Calculated properties

When orthorhombic MgCdSb2 [P2_12_12_1, orthorhombic] (temperature: 300, bands: hse06, carriers: electrons, doping: 19) is calculated with AMSET without the carriers' screening of phonons (r2SCAN's bands fitted to HSE06's, with spin-orbit coupling), the AMSET-calculated electron mobility μe at 300 K is 216 cm2/V·s, the μe (AMSET, 300 K, second-best axis) is 259 cm2/V·s, the fraction of electron scattering due to polar phonons in the pure crystal at 300 K is 96 %, the polar optical phonon scattering rate of electrons in the pure crystal at 300 K is 27.5 per ps, the μn from AMSET at 300 K and 10¹⁹ electrons/cm³ is 166 cm2/V·s and the electrical conductivity at an electron concentration of 10¹⁹ cm⁻³ and 300 K (AMSET) is 266 S/cm.

When trigonal PdPtTe2 [P-3m1, trigonal] (spin-orbit: if heavy) is calculated with Eliashberg theory (on r2SCAN's linear response, with PBEsol's spin-orbit correction), the intrinsic coherence length ξ0 (r²SCAN, SOC-corrected where applicable) is 149 nm, the superconducting gap variation across the Fermi surface (r2SCAN, SOC-corrected where applicable) is 34 % and the λep⟨(ħω)²⟩ in r²SCAN, including any correction for spin–orbit coupling is 76 meV².

When cubic CuMn3Te4 [P-43m, cubic] is calculated with r2SCAN meta-GGA, the V/N is 29.7 A^3/atom.

We ran r2SCAN meta-GGA on the monoclinic Pb4Sn2TaAsO13(101) surface [C2, monoclinic] (remark: perhaps lowered by a distortion) and found that its specific surface energy is 0.93 J/m2.

We ran r2SCAN+rVV10 on orthorhombic BaSbF5 [Pbcm, orthorhombic] and found that its rigidity modulus is 19 GPa and its Young's modulus is 48 GPa.

We ran r2SCAN meta-GGA on monoclinic Ca3MgNi8O16 [Pm, monoclinic] and found that its V/N is 9.5 A^3/atom.

We ran perturbation theory (r2SCAN) on cubic Pb2PoTe [Fd-3m, cubic] (temperature: 300, bands: hse06, carriers: holes, doping: 19) and found that its AMSET input high-frequency relative permittivity is 28.4.

We ran r2SCAN0 on NaHoF4 [C2/c] and found that its ΔEf is -4.12 eV/atom. Experimentally, NaHoF4 (alloy, P-6) has a formation enthalpy of -2308 kJ/mol (298 K, oxide melt solution calorimetry).

When orthorhombic FeNi3B2 [Fmm2, orthorhombic] is calculated with r2SCAN meta-GGA, the ΔEf is -0.23 eV/atom.

We ran HSE06 hybrid DFT on hexagonal Zr2N2Te [P6_3/mmc, hexagonal] and found that its theoretical VBM–CBM gap is 0.00 eV.

We ran phonons alone in PBEsol, with the spins held in order, at 300 K on orthorhombic Co5Ni7 [Cmmm, orthorhombic] and found that its electron mean free path due to electron-phonon scattering at 300 K is 70.4 nm and its electron-phonon resistivity ρe-ph at T = 300 K is 2.00 μΩ-cm.

We ran r2SCAN meta-GGA on the orthorhombic NaPd3Hg5(100) surface [Amm2, orthorhombic] and found that its specific surface energy is 0.35 J/m2.

When rhombohedral Ge2Se3 [R-3m, rhombohedral] is calculated with r2SCAN+rVV10, the spin polarization of the current (negative for minority spin) is 0.00 %, the r.m.s. velocity on the Fermi surface is 5.26 10⁵ m/s, the minimum plasma energy ħω_p over all directions is 2.78 eV, the ρ × λ is 20.1 10⁻¹⁶ Ω m², the minimum ρλ over the transport axes is 17.4 10⁻¹⁶ Ω m² and the ρλ figure of merit along the least favorable axis is 29.2 10⁻¹⁶ Ω m².

We ran r2SCAN meta-GGA on rhombohedral HfTaCP [R3m, rhombohedral] and found that its ΔEf is -1.03 eV/atom.

We ran G0W0 from r2SCAN on cubic AgAuZn2 [Fm-3m, cubic] and found that its inelastic lifetime τ of 2 eV electrons in the G0W0 approximation is 25.1 fs, its mean free path for inelastic scattering of 2 eV electrons at the G0W0 level is 26.8 nm, its mean free path for inelastic scattering of 5 eV electrons at the G0W0 level is 6.0 nm, its G0W0 hole lifetime at 2 eV is 14.1 fs and its hole IMFP at 2 eV (G0W0) is 15.4 nm.

We ran r2SCAN meta-GGA on Mn2Ge [P-3m1] and found that its maximum atomic magnetic moment μ_max is 3.68 Bohr magnetons, its spontaneous magnetization is 0.00 T, its magnitude of the spin polarisation P at the Fermi energy is 0.00 % and its magnetic energy difference ΔE = E_other − EFM (lowest-energy other order) is -146 meV per magnetic atom.